1. alpha-PbO2-type F<sub>2</sub>Mg: PBE+D3(BJ) volume 11.1 Å³ per atom; vs experimental value: F2Mg (P42/mnm): volume 10.87 Å³/atom (diffraction)
2. MnGaSe2I (P2/m): MACE-MPA-0 (machine-learned potential) (remark: not the ground state) volume 27.5 Å³ per atom
3. HfO<sub>8</sub>Zr<sub>3</sub> (R-3m), at 20 GPa: PET-OMat-S (machine-learned potential) volume 10.3 Å³ per atom
4. CuPt-ordered AsIn<sub>2</sub>Sb: DFT-PBE volume 32.7 Å³ per atom
5. AlMo<sub>6</sub>Pt (Pm-3), +0.8% biaxial strain in the (110) plane: DFT-PBEsol volume 15.2 Å³ per atom
6. Mn7FeNi8 (Fmmm), -0.5% uniaxial strain along [100]: PET-OMat-S (machine-learned potential) (remark: doubtful: it relaxed to a cell whose proportions differ from the given one's by over 8%) volume 12.3 Å³ per atom
7. GeN<sub>2</sub>Zn (P-6m2): PBE+D3(BJ) volume 13.0 Å³ per atom; vs experimental value: GeN2Zn (Pna21): volume 11.40 Å³/atom (diffraction)
8. LiNiO<sub>7</sub>P<sub>2</sub> (C2), -0.8% biaxial strain in the (100) plane: DFT (r2SCAN) volume 9.9 Å³ per atom
9. CaPbTe2 (P4/mmm), +0.8% biaxial strain in the (001) plane: DFT (LDA) volume 31.8 Å³ per atom
10. LuPd<sub>2</sub> (I4/mmm): DFT-PBE volume 18.6 Å³ per atom
11. Hf<sub>3</sub>Ni<sub>2</sub>Si<sub>3</sub> (Cmcm), +2% biaxial strain in the (001) plane: MACE-MPA-0 (machine-learned potential) volume 15.7 Å³ per atom; vs experimental value: unstrained Hf3Ni2Si3 (Cmcm): volume 15.35 Å³/atom (diffraction)
12. H<sub>3</sub>LuO<sub>3</sub> (P6<sub>3</sub>): SevenNet-0 (machine-learned potential) (remark: doubtful) volume 8.3 Å³ per atom
13. Cd<sub>5</sub>S<sub>3</sub>Se<sub>2</sub> (R3m), at 4 GPa: vdW-DF2 volume 27.1 Å³ per atom
14. Cr<sub>2</sub>FeKO<sub>8</sub> (C2/m), -2% biaxial strain in the (001) plane: DFT-PBE volume 15.7 Å³ per atom
15. NdGa (Cmcm), -2% biaxial strain in the (010) plane: DFT-PBE volume 26.3 Å³ per atom; vs experimental value: unstrained NdGa (Cmcm): volume 26.04 Å³/atom (diffraction)
16. MoSi2-type Hf2Cu (I4/mmm): DFT-PBE volume 18.9 Å³ per atom; vs experimental value: volume 18.64 Å³/atom (diffraction)